Al3CoNb2 (R-3m) by N12 => ΔHf -0.49 eV atom⁻¹
In2S2ScSi (C2/c), under an applied pressure of 1 GPa by optB88-vdW => calculated band-gap energy 0.00 eV
magnesium arsenide (C2/m) by PBEsol => cell volume per atom 21.6 A^3/atom; vs expt.: Mg3As2 (Pn-3m): volume 22.70 Å³/atom (diffraction)
AlLa2O6Y (R-3) by r2SCAN => a-axis length 5.755 Å, lattice parameter c 13.64 Å, ρ_calc 6.236 g/cm3, mean nearest-neighbor separation 2.050 Å
silver hexafluorotitanate (P-31m) by LDA (remark: doubtful: the cell is unstable against strain in DFT) => c11 68.79 GPa, c12 93.59 GPa, c13 87.85 GPa, c33 106.9 GPa, c44 -49.07 GPa
CO2-III (Cmce), at 6 GPa by rev-vdW-DF2 => electron effective mass m* 1.22 m0
CdF6MgRb2 (Fm-3m), under biaxial strain of +2% in the (001) plane by HSE06 (remark: doubtful: two programs disagree under PBEsol) => harmonic mean of the directional hole effective masses 7.661 m0
Al2B2NiV2 (Cmmm) by r2SCAN => cell volume per atom 10.6 A^3/atom
Fe3Rh4Si (I4/mmm) by PET-OMat-S (machine-learned potential) => Debye temperature from elastic constants 389.3 K
H2IRb (Pmmn) by r2SCAN+D3(BJ) (remark: doubtful: it relaxed to a cell whose proportions differ from the given one's by over 8%; without LO-TO splitting) => highest phonon wavenumber at q = 0 (without LO–TO splitting) 4330 cm-1
FeInMn6O2 (Fm-3m) by BLYP (remark: doubtful: it includes the strain energy of another functional's geometry) => ΔHf -0.35 eV atom⁻¹
Ag2La4MgZn (R-3m) by r2SCAN => ρ_calc 6.308 g/cm3, mean nearest-neighbor separation 3.209 Å, a-axis length 5.439 Å, lattice parameter c 26.54 Å, average La-site bond length (first coordination sphere) 3.447 Å
Cr3Se8Sn2 (C2/m) by MACE-MPA-0 (machine-learned potential) (remark: without LO-TO splitting) => highest phonon wavenumber at q = 0 (without LO–TO splitting) 229 cm-1
MgCdSc3Ag (I4/mmm), +2% biaxial strain in the (110) plane by r2SCAN => cell volume per atom 21.9 A^3/atom
ClF3Ge (Cmc2_1), under an applied pressure of 3 GPa by TASK => electron effective mass m* 0.87 m0
CHf2Pt6 (Fm-3m) by PBEsol => ΔHf -0.46 eV atom⁻¹
GeTeF6 (R-3) by PBEsol (remark: doubtful) => ΔHf -2.02 eV atom⁻¹
MoN6W5 (P3m1), under biaxial strain of -1% in the (0001) plane by BEEF-vdW => D(E) averaged from about 0.4 eV below to about 0.4 eV above EF 0.684 states/eV per atom, E(ε) − E(0) 3.431 meV per atom, mean in-plane stress (negative in compression) -4.501 GPa
AgNi2Pt4 (Imm2) by PET-OMat-S (machine-learned potential) (remark: without LO-TO splitting) => highest phonon wavenumber at q = 0 (without LO–TO splitting) 204 cm-1
CuSiY (P4/nmm) by optB88-vdW => cell volume per atom 18.5 A^3/atom; vs expt.: CuSiY (P63/mmc): volume 18.49 Å³/atom (diffraction)
oxygen (P4_2/mnm), under an applied pressure of 4 GPa by LDA+SOC => net spin moment 1.00 μB per atom
CaAu2Sn7 (I4/mmm) by BLYP => cell volume per atom 29.3 A^3/atom
epsilon-indium monoselenide (P-6m2), under uniaxial strain of +3.6% in the [11-20] direction, other dimensions fixed by HSE06+D3 => mean nearest-neighbor separation 2.647 Å, shortest In–neighbor distance in the first coordination shell 2.647 Å, longest In–neighbour distance in the first coordination sphere 2.798 Å
ZrPt2Se3Te3 (P3m1) by HSE06+D3(BJ) => cell volume per atom 22.4 A^3/atom